Computed values

crystal; space group; system; theory; remark; result; experimental value
cubic scandium(III) nitride; -; -; PBEsol; -; "density of states within about 0.4 eV of the Fermi level 0.039 states/eV per atom; shear modulus (Hill average) 167.8 GPa; Young's modulus (Hill average) 399.3 GPa; elastic constant C11 431.9 GPa; elastic constant C12 106.2 GPa; elastic constant C44 171.1 GPa"; -
wurtzite carborundum; -; (11-20)-plane biaxial strain: -0.8%; PBEsol; -; bulk modulus 234 GPa; unstrained SiC (phase not stated): bulk modulus = 220 GPa (approximate)
CSiGe2; P-4m2, #115; -; PET-OMAD-S (machine-learned potential); -; "shear modulus (Hill average) 65.56 GPa; Young's modulus (Hill average) 164.2 GPa; elastic constant C11 187.3 GPa; elastic constant C12 52.07 GPa; elastic constant C13 82.84 GPa; elastic constant C33 187.5 GPa"; -
δ-Al3Ni2; -; at 6 gigapascals; PBEsol; -; "density of states within about 0.2 eV of the Fermi level 0.254 states/eV per atom; Drude plasma energy (mean over directions) 5.494 eV; Drude plasma energy (in the basal plane) 5.881 eV; Drude plasma energy (along c) 4.623 eV; resistivity times mean free path, ρλ (mean over directions) 13.06 10⁻¹⁶ Ω m²; resistivity times mean free path, ρλ (in the basal plane) 11.45 10⁻¹⁶ Ω m²"; -
HfGeO4 (hafnium germanate); Cmmm, #65; -; MS2; -; hole mass (harmonic mean over directions) 1.683 m_e; -
Li4I3Br; Pm-3m, #221; -; vdW-DF; -; hole mass (harmonic mean over directions) 0.861 m_e; -
Sc4Se3S; Pm-3m, #221; -; SCAN; doubtful: it includes the strain energy of another functional's geometry; energy of mixing from ScS and ScSe in the Fm-3m structure 18.39 meV/atom; -
B2 ScRu; Pm-3m, #221; (001)-plane biaxial strain: -0.5%; PBE; -; "density of states within about 0.2 eV of the Fermi level 0.934 states/eV per atom; mean Fermi velocity 5.157 10⁵ m/s; energy relative to the unstrained cell 0.630 meV/atom; mean in-plane stress, positive in tension -1.289 GPa"; -
PbTa2O6 (lead metatantalate); P-31m, #162; -; r2SCAN; doubtful: it includes the strain energy of another functional's geometry; formation energy -2.78 eV per atom; -
Zr2VN3; P-3m1, #164; -; PBEsol; doubtful; "elastic constant C33 443.8 GPa; elastic constant C44 200.9 GPa; Drude plasma energy (mean over directions) 5.794 eV; Drude plasma energy (in the basal plane) 5.685 eV; Drude plasma energy (along c) 6.007 eV; resistivity times mean free path, ρλ (mean over directions) 8.290 10⁻¹⁶ Ω m²"; -
Heusler VFe2Ga; -; -; PBEsol; -; volume 11.2 Å³ per atom; -
AlN (aluminium nitride); -; -; WC; -; volume 10.5 Å³ per atom; volume = 10.43 Å³/atom (diffraction)
Pt (platinum); -; -; PBEsol; -; "elastic constant C44 74.83 GPa; Drude plasma energy (mean over directions) 8.898 eV; resistivity times mean free path, ρλ (mean over directions) 3.444 10⁻¹⁶ Ω m²; Poisson's ratio (Hill average) 0.396; longitudinal speed of sound in a polycrystal 4.171 km/s; transverse speed of sound in a polycrystal 1.735 km/s"; C44 = 76.5 GPa (fcc), plasma energy = 5.15 eV (Drude fit by eye to infrared optical constants), Poisson's ratio = 0.39 (298 K), longitudinal speed of sound = 3.96 km/s (298 K), transverse speed of sound = 1730 m/s, or 1.73 km/s (293 K)
Ba2NF; R-3m; -; r2SCAN; -; formation energy -2.00 eV per atom; -
c-boron monophosphide; -; at 10 gigapascals; GW (G0W0@PBE); -; theoretical smallest direct gap 4.359 eV; BP (F-43m): smallest direct gap = 4.25 eV (film, photo- and electroreflectance)
rock-salt lithium hydride; -; -; PBE; -; bulk modulus 36 GPa; bulk modulus = 32.5 GPa (polycrystal, 298 K, 7Li isotope, adiabatic, ultrasound)
Ga2AlSbAs2; I-4m2, #119; -; PBEsol; doubtful: the gap is so narrow that the bands may be inverted; hole mass (harmonic mean over directions) 0.068 m_e; -
rock-salt CdS; Fm-3m; -; GW (G0W0@PBE); -; theoretical smallest direct gap 2.662 eV; CdS (P63mc): band gap = 2.42 eV (bulk)
KF; Fm-3m; -; r²SCAN+D3(BJ); without LO-TO splitting; highest zone-center phonon frequency 207 cm⁻¹; highest zone-centre phonon = 185.8 cm⁻¹
TiRuAl2; F-43m; -; PBEsol; -; volume 14.2 Å³ per atom; -
WNbMo2; Fm-3m, #225; -; r2SCAN; -; "shear modulus (Hill average) 114.6 GPa; Young's modulus (Hill average) 299.9 GPa; elastic constant C11 470.5 GPa; elastic constant C12 155.1 GPa; elastic constant C44 92.39 GPa; Drude plasma energy (mean over directions) 7.611 eV"; -
CsCl-type PdCa; -; -; PBEsol; -; electrons' mean free path at 300 K 22.38 nm; -
Hg2S; Pn-3m, #224; -; r2SCAN; -; volume 37.1 Å³ per atom; -
PdSe (palladium monoselenide); P42/mmc, #131; -; PBEsol; -; lowest optical phonon at the zone centre (negative if imaginary) 87.86 cm⁻¹; -